How well do first-principles methods describe antiperovskite La3InO (Pm-3m)?

### Superconducting temperature
| source | value | notes |
|---|---|---|
| anisotropic Eliashberg theory in r2SCAN | 0 K | calculated |
| anisotropic Eliashberg theory in PBEsol | 0 K | calculated |
| isotropic Eliashberg theory in PBEsol | 0 K | calculated |
| isotropic Eliashberg theory in r2SCAN | 0 K | calculated |
| lab | 10 K | perovskite |

### Band gap
| source | value | notes |
|---|---|---|
| r2SCAN+D4 | 0.00 eV | calculated |
| optB86b-vdW | 0.00 eV | calculated |
| PBEsol+SOC | 0.00 eV | calculated |
| DFT-HSE06 | 0.00 eV | calculated |
| MS-PBEl | 0.00 eV | calculated |
| DFT-r2SCAN | 0.00 eV | calculated |
| DFT-PBEsol | 0.00 eV | calculated |
| DFT (LDA) | 0.00 eV | calculated |
| DFT-PBE | 0.00 eV | calculated |
| BEEF-vdW | 0.00 eV | calculated |
| MN15-L | 0.00 eV | calculated |
| r2SCAN+SOC | 0.00 eV | calculated |
| HSEsol | 0.00 eV | calculated |
| r2SCAN+rVV10 | 0.00 eV | calculated |
| lab | 0 eV | perovskite, a metal, no gap |

### Lattice constant a
| source | value | notes |
|---|---|---|
| DFT-r2SCAN | 5.085 Å | calculated |
| DFT-PBEsol | 5.01 Å | calculated |
| lab | 5.19 Å | powder |
| lab | 5.072 Å | X-ray powder diffraction |